First-principles data

With HSE06, we obtain for Si2GeO6 (C2) (-1% biaxial strain in the (001) plane) a computed smallest direct gap of 6.673 eV.
With PBE0+D3(BJ)-ATM, we obtain for Sc2TaVO8 (I-4) a computed smallest direct gap of 4.856 eV.
With r²SCAN, we obtain for MgZnAl4O8 (Cm) (+0.75% biaxial strain in the (001) plane) (remark: doubtful) a hole mass (harmonic mean over directions) of 5.180 m_e.
When Ta (Im-3m) is measured, the bulk modulus is 191.6 GPa (single crystal, resonant ultrasound spectroscopy). With PBEsol, we obtain for Ta (Im-3m) a bulk modulus of 208 GPa.
With PBE0, we obtain for barium aluminum tantalate (Ba2AlTaO6) (P4/mmm) a computed band gap of 2.97 eV.
Calculations on InGa2N2As (P3m1) with PBEsol yield a volume of 16.2 Å³ per atom.
Calculations on Ag2AlGaSe4 (I-4) with PBEsol yield a volume of 24.5 Å³ per atom.
With rVV10, we obtain for Cd3BN3 (P4/mmm) a density of states within about 0.2 eV of the Fermi level of 0.091 states/eV per atom.
Calculations on TiTa (R-3m) with PBEsol yield a formation energy of 0.15 eV per atom.
With PBEsol, we obtain for BaMoS3 (P6_3/mmc) (+1.6% biaxial strain in the (11-20) plane) a strain normal to the (11-20) plane of -1.027 %.
With PBE+D3(BJ), we obtain for PbSnBi2 (R3m) a formation energy of 0.25 eV per atom.
Calculations on Rb2Sn2H5Br (P4/mmm) with revPBE (remark: doubtful) yield a density of states within about 0.2 eV of the Fermi level of 0.057 states/eV per atom.
Measurements on VPt3 (phase not stated) find an ordered moment of 1 μB (for V, 1.7 K, atomically ordered). Calculations on L12 VPt3 with PBE yield a density of states within about 0.2 eV of the Fermi level of 1.133 states/eV per atom, a mean Fermi velocity of 2.528 10⁵ m/s, a spin polarisation near the Fermi level of 72.49 %, a largest spin moment on one atom of 1.442 μB, a Drude plasma energy (mean over directions) of 4.451 eV and a resistivity times mean free path, ρλ (mean over directions) of 8.604 10⁻¹⁶ Ω m².
With PET-OMAD-S (machine-learned potential), we obtain for BST 50/50 (BaSrTi2O6) (P4/mmm) (-0.75% uniaxial strain along [001]) a lowest optical phonon at the zone centre (negative if imaginary) of -138.3 cm⁻¹.
With PBEsol, we obtain for Bi2CuSn (C2/m) (at 0.5 GPa) a lattice constant b of 4.096 Å, a lattice constant c of 8.947 Å, a density of 10.05 g/cm³, a mean distance to the nearest neighbour of 2.892 Å and a mean distance from the Bi site to its 3 nearest neighbours of 2.772 Å.
With rVV10, we obtain for Ge4S2TeSe (Pm) (remark: doubtful) an electron effective mass of 0.26 electron masses.